At the DFT (PBEsol) level, Au6Zr2Sc (C2/m, #12) shows an energy of formation of -0.67 eV per atom.
At the DFT (PBEsol) level, AlCs2H4F (P4/mmm, #123) shows an energy of formation of -0.86 eV per atom.
According to HSE06 hybrid DFT, Cu2NiTi (P2_1/m, #11) (remark: doubtful: it includes the strain energy of another functional's geometry) has an energy of formation of -0.10 eV per atom.
According to PET-OMat-S (machine-learned potential), Hf2ScLu5N8 (Immm, #71) has an energy of formation of -1.94 eV per atom.
According to optB88-vdW, ordered Zr0.5Ti0.5O2 (Cm, #8) (remark: doubtful: it includes the strain energy of another functional's geometry) has an energy of formation of -3.53 eV per atom. Experiment gives ZrTiO4 (alloy, Pbcn) a formation enthalpy of -2024 kJ/mol (298.15 K, oxide-melt solution calorimetry).
According to DFT-LDA, Zn5MgS2Se4 (Cm, #8) (remark: doubtful: it includes the strain energy of another functional's geometry) has an energy of formation of -0.82 eV per atom.
At the rVV10 level, BiSeI (P21/m) shows an energy of formation of -0.59 eV per atom. In the lab, BiSeI (Pnma) shows a formation enthalpy of -102.7 kJ/mol, or -0.3548 eV/atom (powder, 298 K, EMF of concentration cells).
At the DFT (PBEsol) level, AlPtCa (Pnma, #62) shows an energy of formation of -0.94 eV per atom.
According to DFT-LDA, Ag3AsSe4 (Pmn21) (remark: doubtful: it includes the strain energy of another functional's geometry) has an energy of formation of 0.02 eV per atom.
At the DFT-LDA level, ZrTl2Se3 (P2_1/m, #11) (remark: doubtful: it includes the strain energy of another functional's geometry) shows an energy of formation of -0.85 eV per atom.
At the rev-vdW-DF2 level, OsHBrCl5 (Cm, #8) shows an energy of formation of -0.49 eV per atom.
At the BEEF-vdW level, PdPt5Te12 (C2/m, #12) (remark: doubtful: it includes the strain energy of another functional's geometry) shows an energy of formation of -0.31 eV per atom.
At the DFT (PBEsol) level, SnAu3Sb2 (I4/mmm, #139) shows an energy of formation of -0.09 eV per atom.
According to PET-OMat-S (machine-learned potential), Ag3CdCa4 (Im-3m, #229) has an energy of formation of -0.32 eV per atom.
According to PET-OMat-S (machine-learned potential), TaHfGe (P4/nmm, #129) has an energy of formation of -0.55 eV per atom.
At the HSE06 hybrid DFT level, zirconium dibromide (R-3, #148) (remark: doubtful: it includes the strain energy of another functional's geometry) shows an energy of formation of -1.42 eV per atom. When ZrBr2 (phase not stated) is measured, the formation enthalpy is -1.4 eV/atom (298 K).
At the DFT-LDA level, Cu2PS4 (I-42m) (remark: doubtful: it includes the strain energy of another functional's geometry) shows an energy of formation of -0.34 eV per atom.
At the r2SCAN+D3(BJ) level, HfZrTiS2Se4 (P-1) shows an energy of formation of -1.57 eV per atom.
At the HSE06 hybrid DFT level, ordered AlP0.2Sb0.8 (R3m, #160) shows an energy of formation of -0.32 eV per atom.
At the MS0 level, Ga2In3As3PSb (Cm, #8) (remark: doubtful: it includes the strain energy of another functional's geometry) shows an energy of formation of -0.20 eV per atom.
At the PET-OMat-S (machine-learned potential) level, SrP2 (P2_1/c, #14) shows an energy of formation of -0.80 eV per atom.
According to DFT-LDA, NiFeTe (P-3m1, #164) has an energy of formation of -0.09 eV per atom.
According to r2SCAN meta-GGA, Ir3Ru2NiBa3Sb6 (F222, #22) has an energy of formation of -0.55 eV per atom.
At the SevenNet-l3i5 (machine-learned potential) level, AgTlO2 (R-3m) shows an energy of formation of -0.48 eV per atom.